At the r²SCAN+rVV10 level, Sn₃EuI₈ (space group R-3m) shows a Eu magnetic moment of 6.92 μ_B.

At the r²SCAN level, PtNi₅ (space group P-62m) shows a Pt magnetic moment of 0.38 μ_B.

According to r²SCAN, Pd₄SrBa₈ (space group C2/m) has a Sr magnetic moment of 0.07 μ_B.

According to r²SCAN, LaYMg2 (space group P4/mmm) has a La magnetic moment of -0.12 μ_B and an Y magnetic moment of 0.11 μ_B.

At the r²SCAN+rVV10 level, Pu₃KCl₈ (space group Pm-3m) shows a Pu magnetic moment of 5.32 μ_B.

At the r²SCAN level, WMg₂AgO₆ (space group P1) shows an Ag magnetic moment of 0.40 μ_B.

According to r²SCAN, MnLaBaS₄ (space group Cmcm) has a Mn magnetic moment of 3.62 μ_B.

According to r²SCAN, Co₄MgY (space group F-43m) has an Y magnetic moment of -0.29 μ_B, a Mg magnetic moment of -0.11 μ_B and a Co magnetic moment of 1.72 μ_B. In experiments on Co4MgY (F-43m), the ordered moment is 1 μB (for Co, spontaneous magnetization per Co atom).

At the r²SCAN+U+rVV10 level, CrCs₄Cl₆ (space group P4/mnc) shows a Cr magnetic moment of 3.46 μ_B.

According to r²SCAN, CuGeF₆ (space group P2₁/c) has a Cu magnetic moment of 0.80 μ_B.

At the r²SCAN level, Mn₄CrTi₃ (space group P4/mmm) shows a Cr magnetic moment of -2.89 μ_B.

According to r²SCAN, CuAcIO₆ (space group C2) has a Cu magnetic moment of 0.69 μ_B.

At the r²SCAN level, In₃TiSc₂ (space group Cmmm) shows a Ti magnetic moment of 1.21 μ_B.

According to r²SCAN, PtEuH₆ (space group R-3m) has a Eu magnetic moment of 6.77 μ_B.

At the r²SCAN level, Ta3Fe20B6 (space group Fm-3m) shows a B magnetic moment of -0.20 μ_B.

According to r²SCAN+U+rVV10, NbMnCl₆ (space group C2/c) has a Mn magnetic moment of 4.44 μ_B and a Nb magnetic moment of -0.61 μ_B.

At the r²SCAN level, Co₅Fe (space group P-1) shows a Fe magnetic moment of 2.92 μ_B.

At the r²SCAN+rVV10 level, EuK₆I₈ (space group Fm-3m) shows a Eu magnetic moment of 6.94 μ_B.

According to r²SCAN, Tl3MnCr3Se8 (space group R-3m) has a Mn magnetic moment of 3.59 μ_B and a Cr magnetic moment of 2.95 μ_B.

At the r²SCAN level, GaIrCoY₂ (space group Imm2) shows an Y magnetic moment of -0.06 μ_B, a Co magnetic moment of 1.25 μ_B and an Ir magnetic moment of 0.12 μ_B.

At the r²SCAN level, Co₂₁Ta₂B₆ (space group Fm-3m) shows a Ta magnetic moment of -0.20 μ_B and a B magnetic moment of -0.07 μ_B.

According to r²SCAN+U, Cr₃Zn₃O₈ (space group R-3m) has a Cr magnetic moment of 2.28 μ_B.

According to r²SCAN, IrNi₃Mg₂ (space group R-3m) has a Ni magnetic moment of 0.16 μ_B and an Ir magnetic moment of 0.06 μ_B.

According to r²SCAN+U+rVV10, (NH₄)₂Co(SO₄)₂·6H₂O (space group P2₁/c) has a Co magnetic moment of 2.65 μ_B.